Compound; Symmetry; System; Method; Remark; Result; observed
ordered Sr₀.₈Ba₀.₂S; I4/m, tetragonal; -; PET-MAD-S 1.6 (machine-learned potential); -; E_f -2.5 eV/atom; -
Li₂PbSnS₂Se₂; P-42₁m, tetragonal; -; HSE06 hybrid DFT; -; calculated VBM–CBM gap 2.6 eV; -
tetragonal red lead; -; +2% biaxial strain in the (100) plane; SevenNet-0 (machine-learned potential); -; "E_strain 1.798 meV/atom; average in-plane stress (tensile positive) 0.786 GPa"; -
hcp copper; -; +4.5% biaxial strain in the (0001) plane, other dimensions held; HSE06 hybrid DFT; -; "electronic density of states near the Fermi level (within about 0.2 eV) 0.240 states/eV per atom; Fermi velocity averaged over the Fermi surface 13.78 10⁵ m/s; E_strain 31.99 meV/atom; average in-plane stress (tensile positive) 10.26 GPa"; -
In₂B₂As₃Sb; Fmm2, orthorhombic; at 0.5 GPa; OFR2; -; calculated VBM–CBM gap 0.0 eV; -
CdZn₆Se₇; R3m, rhombohedral; +1.5% biaxial strain in the (0001) plane, other dimensions held; r2SCAN meta-GGA; -; conduction-band effective mass 0.12 m₀; -
W₄Cr₃ReSn₄; Amm2, orthorhombic; -; SG4; -; electronic density of states near the Fermi level (within about 0.4 eV) 0.507 states/eV per atom; -
RaPb₂P₂; P-3m1, trigonal; -; PET-MAD-S 1.6 (machine-learned potential); -; lowest optical-branch frequency at the BZ center (negative for an imaginary mode) 51.68 cm-1; -
Mg₂ZnAl; P4mm, tetragonal; -; SOGGA; -; "electronic density of states near the Fermi level (within about 0.2 eV) 0.406 states/eV per atom; Fermi velocity averaged over the Fermi surface 8.580 10⁵ m/s; structural energy difference relative to the P63/mmc form -35.98 meV/atom"; -
YPd₂Ge₂; I4/mmm, tetragonal; -; r2SCAN-L; -; atomic volume 18 Å3/atom; -
CrPt₄RhP; P4/mmm, tetragonal; -; GGA-PBEsol; -; "elastic modulus C13 185.9 GPa; elastic modulus C33 351.7 GPa; elastic modulus C44 87.48 GPa; maximum local spin moment 2.632 μB; Hill-averaged Poisson ratio 0.339; polycrystalline P-wave velocity 4.832 km/s"; -
Zn3GeO; Pm-3m; -; r2SCAN meta-GGA; -; "electronic density of states near the Fermi level (within about 0.2 eV) 0.254 states/eV per atom; elastic modulus C11 121.2 GPa; elastic modulus C12 89.90 GPa; elastic modulus C44 -11.78 GPa"; -
Sc₅In₂N₇; C2/m, monoclinic; C2/m order with 38% unlike pairs; GGA-PBEsol; -; conduction-band effective mass 0.45 m₀; -
β-beryllium oxide; -; -; HSE06@PBE; -; calculated Eg (direct) 9.087 eV; BeO (wurtzite, P63mc): band gap 10.6 eV
ordered Zr₀.₅Ti₂.₅S₄; Cmmm, orthorhombic; +1.5% uniaxial strain along [001]; r2SCAN meta-GGA; -; atomic volume 17 Å3/atom; -
Au₂CuSn; P4/mmm, tetragonal; -; OFR2; -; "electronic density of states near the Fermi level (within about 0.2 eV) 0.311 states/eV per atom; Fermi velocity averaged over the Fermi surface 10.27 10⁵ m/s"; -
Pd₂P; Cmc2₁, orthorhombic; -; MACE-MPA-0 (machine-learned potential); -; "G_Hill 22.75 GPa; E_VRH 64.72 GPa; Hill-averaged Poisson ratio 0.423; polycrystalline P-wave velocity 4.338 km/s; transverse wave speed cT in a polycrystalline solid 1.588 km/s; Debye temperature from elastic constants 217.9 K"; -
NbHfSTe₃; P3m1, trigonal; -; optB88-vdW; -; electronic density of states near the Fermi level (within about 0.2 eV) 0.708 states/eV per atom; -
Ba₂SrCaS₄; Cmmm, orthorhombic; -; HSE06 hybrid DFT; -; total energy with respect to the P2/m-ordered phase 37.59 meV/atom; -
MgPb₂Zn₃Te₆; Pmm2, orthorhombic; on the lattice of MgCd2Zn3Te6; r2SCAN meta-GGA; -; calculated VBM–CBM gap 1.0 eV; -
Fe₂Te; Cmcm, orthorhombic; on the lattice of Ni2Te; HSE06 hybrid DFT; -; magnetization M 1.9 Bohr magnetons per atom; -
33R-SiC; R3m; -2.4% biaxial strain in the (10-10) plane; r2SCAN meta-GGA; -; conduction-band effective mass 0.46 m₀; unstrained SiC (α, P63mc): electron mass 0.6 m_e (averaged effective mass)
half-Heusler titanium cobalt antimonide; -; -; GGA-PBEsol; -; calculated VBM–CBM gap 1.1 eV; -
Ca3CrO6; R3; -; r2SCAN meta-GGA; -; atomic volume 13 Å3/atom; -
cubic antiperovskite Ba₃SnO; -; -1.5% biaxial strain in the (001) plane; WC; -; atomic volume 31 Å3/atom; unstrained Ba3SnO (Pm-3m): volume 32.34 Å³/atom (diffraction)
C₄H₂₀Cl₆Ir₂O₆; P-1, triclinic; -; HSE06+D3; -; calculated Eg (direct) 3.781 eV; -
K₃SbO₄; P-43n, cubic; -3% biaxial strain in the (001) plane; r2SCAN meta-GGA; -; "E_strain 10.38 meV/atom; average in-plane stress (tensile positive) -2.641 GPa"; -
Ti₂FeIr₂CoAl₂; P-4m2, tetragonal; -; AM05; -; magnetization M 0.1 Bohr magnetons per atom; -
C4H8Cl2N8Zn; P21/c; at 6 GPa; DFT-LDA; -; conduction-band effective mass 2.01 m₀; -
Sc₂NbVO₈; I-4m2, tetragonal; on the lattice of Y2NbVO8; HSE06+BSE; -; "binding energy of the first direct exciton 1.068 eV; lowest bright exciton energy 3.905 eV; 589 nm refractive index with excitonic contributions included 2.256"; -
BaLi₂Si; P6₃/mmc, hexagonal; -; TM; doubtful: it includes the strain energy of another functional's geometry; E_f -0.3 eV/atom; -
HfNb₃O₆; R-3, rhombohedral; -; PET-OMat-S (machine-learned potential); -; B0 142 GPa; -